Computed values

GeBi₂Te₄ (#166) by LDA => K0 41 GPa
Cd3HgZnSe5 (Cm) by PBEsol => K0 54 GPa
PbTiBa₂O₆ (#123) by MACE-MPA-0 (machine-learned potential) => K0 122 GPa
Ti₂SiGe (#47) by MACE-MPA-0 (machine-learned potential) => K0 114 GPa
BiSbSe3 (R3m) by PBE+D3 => K0 31 GPa
CoPtNi2 (P2/m) by MACE-MPA-0 (machine-learned potential) => K0 220 GPa
NiZr₃Si₄ (#6) by MACE-MPA-0 (machine-learned potential) => K0 125 GPa
PtHfSe₂Te₂ (#10) by PBE+D3(BJ) => K0 29 GPa
TiAs (#194), initial space group P63/mmc by PBE => K0 119 GPa
CrW₂O₉ (#65) by PET-MAD-S 1.6 (machine-learned potential) => K0 170 GPa
Co (#225) by SevenNet-l3i5 (machine-learned potential) => K0 100 GPa [observed: bulk modulus 182 GPa (300 K)]
Al₆P₅N (#157) by GFN1-xTB (tight binding) => K0 72 GPa